First-principles data

When PdS (P42/m) is measured, the volume is 17.07 Å³/atom (diffraction).
Q: What does MACE-MPA-0 (machine-learned potential) give for PdS (space group P6_3/mmc, #194)?
A: The volume is 17 Å³/atom.

Q: What does MACE-MPA-0 (machine-learned potential) give for BaMg3O4 (space group Cmmm)?
A: The volume is 13 Å³/atom.

As measured, C3H3IO2 (Cmce) has a volume of 13.97 Å³/atom (213 K, diffraction).
Task: estimate the rVV10 result for C3H3IO2 (space group Cmce, #64).
Answer: volume 13 Å³/atom

Q: What does GGA-PBEsol give for CrRbS2O8 (space group P-3, #147) (remark: doubtful)?
A: The mean electron effective mass is 6.37 m_e.

Q: What does DFT-LDA give for TaZrTiSe6 (space group P3m1, #156)?
A: The density of states within about 0.2 eV of the Fermi level is 0.422 states/eV per atom.

Task: estimate the r²SCAN result for Mn4SnSe2Te3 (space group I-4m2, #119).
Answer: net magnetic moment 2.0 μB/atom

Task: estimate the HSE result for C4H10Cl2N10Zn (space group C2/c) (at 4 GPa) (remark: doubtful).
Answer: hole mass (harmonic mean over directions) 5.196 m_e

Q: What does rVV10 give for W4S2Te3Se3 (space group Pm, #6)?
A: The volume is 23 Å³/atom.

Task: estimate the GGA-PBEsol result for HfPd2NiGe2 (space group P-4m2).
Answer: volume 16 Å³/atom

Task: estimate the r²SCAN result for Pt7MnSi2 (space group I4/mmm, #139) (-2% axial strain in the [001] direction).
Answer: net magnetic moment 0.5 μB/atom

Q: What does GGA-PBEsol give for Ni4Pt3Co (space group Imm2, #44)?
A: The formation energy is -0.1 eV/atom.

Task: estimate the GGA-PBEsol result for RuO2 (space group P42/mnm) (+1% biaxial strain in the (110) plane, other dimensions held).
Answer: density of states within about 0.2 eV of the Fermi level 0.602 states/eV per atom, energy relative to the unstrained cell 4.553 meV/atom and mean in-plane stress, positive in tension 7.295 GPa